DFT results

Sc3NiGa (space group C2/m, No. 12) / r2SCAN / E_form: -0.48 eV/atom
NiPdO4 (space group P2/c) / r2SCAN+rVV10 / E_form: -0.68 eV/atom
Pr2NiAs2 (space group P6_3/mmc, No. 194) / r2SCAN / E_form: -1.38 eV/atom
BiI3 (space group P-31m, No. 162) / HSE06+D3 / E_form: -0.47 eV/atom; vs experiment: BiI3 (R-3): formation enthalpy -150 kJ/mol (298 K)
Rh7B3 (space group P6_3mc, No. 186) / r2SCAN / E_form: -0.27 eV/atom
Cu2Al (space group P-62m) / r2SCAN / E_form: -0.17 eV/atom; vs experiment: Cu2Al (γ): formation enthalpy -68.9 kJ/mol
La2ON (space group I4_1/amd, No. 141) / r2SCAN / E_form: -2.36 eV/atom
Pt4TlAs4P2 (space group Cc, No. 9) / r2SCAN / E_form: -0.54 eV/atom
CsY4In5 (space group P4/mmm, No. 123) / PBE / E_form: -0.39 eV/atom
LaAl2 (space group P6/mmm) / r2SCAN / E_form: -0.51 eV/atom; vs experiment: LaAl2 (Fd-3m): formation enthalpy -36 kcal/mol (298 K)
MgPt7 (space group Fm-3m, No. 225) / PBE / E_form: -0.33 eV/atom; vs experiment: formation enthalpy -211.2 kJ/mol (powder, 298 K, solution calorimetry in liquid tin)
NbPtAu (space group P4mm) / r2SCAN / E_form: -0.43 eV/atom
tetragonal YC2 (space group I4/mmm) / PBE / E_form: -0.21 eV/atom; vs experiment: formation enthalpy -26 kcal/mol (298.15 K)
Re3As7 (space group Im-3m, No. 229) / r2SCAN / E_form: -0.08 eV/atom; vs experiment: formation enthalpy -22.8 kcal/mol, or -0.0989 eV/atom (298 K)
alpha-NaFeO2-type SrHfN2 (space group R-3m) / r2SCAN / E_form: -1.60 eV/atom
LiMgPd (space group P4/nmm) / r2SCAN / E_form: -0.42 eV/atom